DFT results

We ran GGA-PBEsol on BaSeTe (Fmmm) (-1% (010) biaxial strain) and found that its longest Te–X distance (X = first-shell neighbor) is 2.750 Å and its out-of-plane strain ε_⊥ for the (010) orientation is 0.429 %.
We ran r²SCAN on the indium gallium phosphide In2Ga3P5 (C2) (remark: doubtful: it includes the strain energy of another functional's geometry) and found that its E_f is -0.45 eV per atom.
We ran GGA-PBE on the tantalum niobium vanadium silicide Ta2NbVSi2 (P3m1) and found that its E_f is 0.02 eV per atom.
We ran PBE+U on the nickel bismuth tin oxide NiBi2SnO6 (R3) and found that its conduction-band effective mass is 0.78 mₑ.
When Fe9CoPd2 (P4/mmm) is calculated with GGA-PBEsol, the cell length a is 3.996 Å, the unit-cell edge length c is 8.972 Å, the ρ is 8.976 g/cm3, the mean nearest-neighbor separation is 2.474 Å, the smallest first-neighbour distance of palladium is 2.517 Å and the longest Pd–X distance (X = first-shell neighbor) is 3.155 Å.
We ran DFT-LDA on the tantalum vanadium nitride TaVN2 (P4/mmm) and found that its ρ is 11.50 g/cm3, its mean nearest-neighbor separation is 2.104 Å, its cell length a is 2.987 Å, its unit-cell edge length c is 4.208 Å and its average of the 6 shortest interatomic distances from the V site is 2.109 Å.
When O2Si (Imma) (+1.6% (100) biaxial strain) is calculated with HSE06@PBE, the computed band gap is 7.08 eV. In the lab, unstrained O2Si (phase not stated) shows a band gap of 9.0 eV (300 K).
We ran DFT-LDA on GeS3SeSn (P1) (-1.5% (001) biaxial strain) and found that its conduction-band effective mass is 0.24 mₑ.
When Li2Mn9O19 (C2/m) is calculated with PBE+U, the magnetic moment is 0.90 Bohr magnetons per atom.
When the tungsten molybdenum nitride W3Mo5N8 (P3m1) is calculated with MACE-MPA-0 (machine-learned potential), the cell volume per atom is 9.9 Å^3/atom.
When the zirconium nickel zinc germanide Zr2NiZnGe2 (Immm) is calculated with GGA-PBEsol, the cell volume per atom is 16.0 Å^3/atom.
We ran GGA-PBEsol on the barium titanium lead oxide Ba2TiPbO6 (I4/m) (keeping the Ba2ZrPbO6 lattice) and found that its computed E_g (direct) is 1.050 eV.
We ran GGA-PBE on Cd8SSe7 (Pm) and found that its conduction-band effective mass is 0.08 mₑ.
When Cd8S7Se (P3m1) (+3% [1-100] uniaxial strain) is calculated with DFT-LDA, the average transverse strain is -1.102 %.
When the magnesium cadmium tin oxide MgCdSn2O6 (R3) (+0.75% (11-20) biaxial strain) is calculated with SevenNet-l3i5+D3(BJ) (machine-learned potential), the strain energy is 0.934 meV atom⁻¹ and the average in-plane normal stress (+ tensile, − compressive) is 1.602 GPa.
When the zirconium nitride Zr3N2 (R-3c) (-1.5% (10-10) biaxial strain) is calculated with SevenNet-l3i5 (machine-learned potential), the strain energy is 6.064 meV atom⁻¹ and the average in-plane normal stress (+ tensile, − compressive) is -4.464 GPa.
When In2SiO5 (Pnma) is calculated with PBE+D4, the conduction-band effective mass is 0.30 mₑ.
When the strontium hafnium tin oxide Sr2HfSnO6 (I4/m) is calculated with PBE0, the computed E_g (direct) is 6.716 eV.
We ran GGA-PBEsol on the iron cobalt boride FeCoB2 (I-4m2) (+2% [100] uniaxial strain, lateral dimensions fixed) and found that its magnetic moment is 0.39 Bohr magnetons per atom.
When the hafnium zirconium titanium sulfide HfZrTiS6 (P3m1) is calculated with GGA-PBE, the ρ is 5.112 g/cm3, the mean nearest-neighbor separation is 2.518 Å, the cell length a is 4.669 Å, the unit-cell edge length c is 8.775 Å and the average distance from the S site to its first coordination shell is 2.859 Å.
We ran HSE06@PBE on the aluminum gallium oxide AlGa3O6 (R3) (+1% (0001) biaxial strain) and found that its computed band gap is 4.51 eV. In experiments on Al0.5Ga1.5O3 (alloy, monoclinic beta, C2/m), the band gap is 5.15 eV (film, XPS energy loss onset).
We ran LAK on PdSe2 (Pa-3) and found that its density of states within about 0.4 eV of the Fermi energy is 0.550 states/eV per atom.
When HfTi3N4 (Cmmm) (+1% biaxial strain in the (100) plane) is calculated with r²SCAN, the density of states within about 0.2 eV of the Fermi energy is 0.412 states/eV per atom, the strain energy is 3.518 meV atom⁻¹ and the average in-plane normal stress (+ tensile, − compressive) is 5.741 GPa.
We ran GGA-PBE on GeSi2O6 (C222) (at 6 GPa) and found that its cell length a is 5.123 Å, its lattice constant b is 8.864 Å, its unit-cell edge length c is 5.690 Å, its ρ is 2.889 g/cm3, its mean nearest-neighbor separation is 1.632 Å and its smallest first-neighbour distance of silicon is 1.612 Å.
When TiCo (Pm-3m) is calculated with WC, the density of states within about 0.2 eV of the Fermi energy is 1.099 states/eV per atom, the average v_F is 3.287 10⁵ m/s, the spin polarisation of the electronic states near the Fermi level is 10.31 % and the highest spin magnetic moment among all atomic sites is 0.699 Bohr magnetons.
When Al4As3P (P-43m) is calculated with r²SCAN+D3(BJ), the lowest zone-center optical phonon frequency (negative if imaginary) is 108.2 cm-1.
We ran GGA-PBEsol on InAgO (Cmme) and found that its density of states within about 0.4 eV of the Fermi energy is 0.125 states/eV per atom.
When SrPb3 (Pm-3m) (+3% biaxial strain in the (111) plane, other dimensions held) is calculated with r²SCAN, the mean nearest-neighbor separation is 3.578 Å, the smallest first-neighbour distance of lead is 3.578 Å and the longest Pb–X distance (X = first-shell neighbor) is 3.649 Å.
When the iron carbide Fe3C2 (I4/mmm) (+1% (001) biaxial strain) is calculated with MACE-MPA-0 (machine-learned potential), the strain energy is 1.877 meV atom⁻¹ and the average in-plane normal stress (+ tensile, − compressive) is 3.207 GPa.
When AlAs3Ga5P3 (Cm) (-2% [100] uniaxial strain) is calculated with GGA-PBEsol, the cell volume per atom is 21.2 Å^3/atom.
We ran GGA-PBE on O4SiZn2 (I4/mmm) and found that its E_f is -1.57 eV per atom. As measured, O4SiZn2 (R-3) has a formation enthalpy of -1636.7 kJ/mol (298 K).
When AlB3N4 (Imm2) is calculated with PBE+D3(BJ) (remark: doubtful), the conduction-band effective mass is 0.94 mₑ.